Computed values

In4AuSb5 in Imm2 (on the lattice of In4GaSb5) was studied in optB88-vdW, where its density of states within about 0.2 eV of the Fermi level equals 0.494 states/eV per atom.

Measurements on unstrained Sr2In2O5 (Ima2) find a volume of 15.46 Å³/atom (diffraction). brownmillerite Sr2In2O5 ([100] axis strained uniaxially by -0.8%) was studied in r2SCAN, where its volume equals 16 Å³ per atom.

Within r²SCAN+rVV10, Ti2ZnPb in P4/mmm, No. 123 is found to have an energy of formation of -0.2 eV per atom.

Within HSE06, VN in P-62m (on the lattice of TiN) (remark: without LO-TO splitting) is found to have a top optical phonon of 653 cm⁻¹.

LiCa2SbO in P4/mmm was studied in PBEsol, where its energy of formation equals -1.8 eV per atom.

Within r2SCAN, Mg3HgTe4 in P-43m, No. 215 is found to have a shear modulus (Hill average) of 13.66 GPa, a Young's modulus (Hill average) of 36.63 GPa, a highest zone-centre vibration of the computed cell of 267.3 cm⁻¹, an energy of mixing from HgTe and MgTe in the F-43m structure of 8.329 meV/atom, a Poisson's ratio (Hill average) of 0.341 and a longitudinal speed of sound in a polycrystal of 3.443 km/s.

Y2NS in R3m was studied in PET-OMat-S (machine-learned potential), where its bulk modulus equals 108 GPa.

Ir3Ni in R-3m, No. 166 was studied in MVS, where its density of states within about 0.2 eV of the Fermi level equals 1.031 states/eV per atom, its mean Fermi velocity equals 4.844 10⁵ m/s, its spin polarisation near the Fermi level equals -29.98 % and its largest spin moment on one atom equals 0.719 μB.

Ba2Mg2As2O in I4/mmm, No. 139 was studied in HSE06, where its lowest optical phonon at the zone centre (negative if imaginary) equals 70.40 cm⁻¹.

Within r2SCAN, Sr3CaF8 in I4/mmm, No. 139 is found to have a calculated smallest direct gap of 7.632 eV.

Within rVV10, SnSi3O8 in Cmmm, No. 65 is found to have a calculated smallest direct gap of 2.798 eV.

Li3Sb in Fm-3m (+3.6% shear strain between [110] and [001]) was studied in AM05, where its energy relative to the unstrained cell equals 3.197 meV/atom and its shear stress equals 1.817 GPa.

Al4NPAs2 in Pm was studied in GFN1-xTB (tight binding), where its lowest optical phonon at the zone centre (negative if imaginary) equals 51.61 cm⁻¹.

Within HSE06, Cu2ZnSnS3Se in P1, No. 1 is found to have a calculated smallest direct gap of 1.288 eV.

Within PBEsol, YAuS2 in R-3m, No. 166 is found to have an energy of formation of -1.3 eV per atom.

TiMo7 in P4/mmm, No. 123 (biaxially strained by -1% in the (001) plane) was studied in N12, where its density of states within about 0.2 eV of the Fermi level equals 0.515 states/eV per atom, its energy relative to the unstrained cell equals 5.339 meV/atom and its mean in-plane stress, positive in tension equals -5.330 GPa.